Simulation summary

At the r2SCAN level, a (11-20)-oriented surface of AsIn5P2Sb2 [R3m, #160] (6.5 Å film) shows a calculated lowest direct band-gap energy E_dir of 0.853 eV.

At the LDA level, a neutral Ge vacancy defect in GeMgN4Pb2 [I-4, #82] (32-atom cell) shows an average outward relaxation of the first-neighbor shell around the defect of 0.286 Å and a largest host-atom relaxation distance of 0.330 Å.

At the PBE level, Pb incorporated on the Cd sublattice in C12CdLi [P6/mmm, #191] (1 in 4) (remark: doubtful: it includes the strain energy of another functional's geometry) shows a substitutional energy of 1.86 eV.

At the r2SCAN level, a (11-20)-oriented surface of As3Mg2Sn2 [R3m, #160] (6.1 Å film) shows an electron work function of 4.39 eV.

According to PBEsol, a (11-20)-oriented surface of Al2AsSb [R3m, #160] (8.5 Å film) has an EA of 4.13 eV.

According to PET-OMAD-S (machine-learned potential), a neutral N vacancy defect (site 3 of 3) in In2Lu3N5 [C2/m, #12] (30-atom cell, from the pure elements) has a formation enthalpy of 1.25 eV.

At the PBEsol level, a (110)-oriented surface of CoHfIrSi2 [Cmme, #67] (4.8 Å film) shows a surface formation energy of 2.19 J m-2.

According to r2SCAN, a neutral Zr vacancy in C14 ZrAl2 [P63/mmc] (36-atom cell, Al-rich) (remark: doubtful: the reference from which the result counts may be unsound) has a formation enthalpy of 1.34 eV.

At the PBE level, B20 rhodium silicide [P2_13, #198] shows a mean atomic volume of 13.1 A^3/atom. Experiment gives RhSi (P21/c) a volume of 13.04 Å³/atom (diffraction).

At the PBE level, AlInN4Sc2 [Cmmm, #65] shows a formation energy per atom of -1.08 eV atom⁻¹.

According to PBEsol, a neutral N vacancy defect (site 2 of 8) in Ge3N8Sn3 [Pm, #6] (28-atom cell) has an average outward relaxation of the first-neighbor shell around the defect of -0.097 Å and a largest host-atom relaxation distance of 0.350 Å.

At the r2SCAN level, a (10-10)-oriented surface of Al2N3Y [P-3m1, #164] (10.8 Å film) shows a calculated electronic band gap of 0.00 eV.

At the PBEsol level, the (0001) surface of GaAlO3 [R-3] (17.7 Å film) shows an ionization potential of 6.66 eV.

According to PBEsol, a neutral C vacancy defect in C3GeSi4 [P-43m, #215] (32-atom cell) (remark: doubtful) has a density of electronic states g(E) within roughly 0.4 eV on either side of the Fermi level of 0.051 states/eV per atom.

According to PBE, a (10-10)-oriented surface of C2SiTa [P6_3mc, #186] (13.9 Å film) has a density of electronic states g(E) within roughly 0.2 eV on either side of the Fermi level of 0.249 states/eV per atom.

According to rev-vdW-DF2, a (010)-oriented surface of CHf2NTi2 [Cmmm, #65] (11.4 Å film) has an electron work function of 3.55 eV.

According to LDA, a neutral N vacancy (site 6 of 7) in Hf7ZrCN7 [P1] (32-atom cell, from the pure elements) (remark: doubtful: it includes the strain energy of another functional's geometry) has a formation enthalpy of 3.99 eV.

At the PBEsol level, Rb substituting for K (8-fold site) in K3TaO8 [I-42m] (1 in 6) shows a substitutional energy of 0.06 eV.

According to PBE, a (100)-oriented surface of Cd3SSeTe [Imm2, #44] (6.6 Å film) has an EA of 4.17 eV.

At the PBEsol level, Ga3N2P [P6_3mc, #186] shows a unit-cell parameter a of 3.384 Å and a c-axis length of 16.93 Å.

According to PBE, TaTiNb2C2 [P3m1] has a unit-cell parameter a of 3.111 Å and a c-axis length of 19.82 Å.

According to PBEsol, AlGaN4ScY [Cm, #8] has an incompressibility of 91 GPa.

At the PBE+D3(BJ) level, a neutral S-on-Se antisite defect in S3SeTi2 [P3m1, #156] (24-atom cell, from the pure elements) shows a formation enthalpy of -0.42 eV.

At the HSE06@PBE level, PdF4 (palladium tetrafluoride) [I4_1md, #109] shows a calculated width of the largest electronic gap close to E_F of 2.818 eV and a calculated HOMO-LUMO gap of 2.818 eV.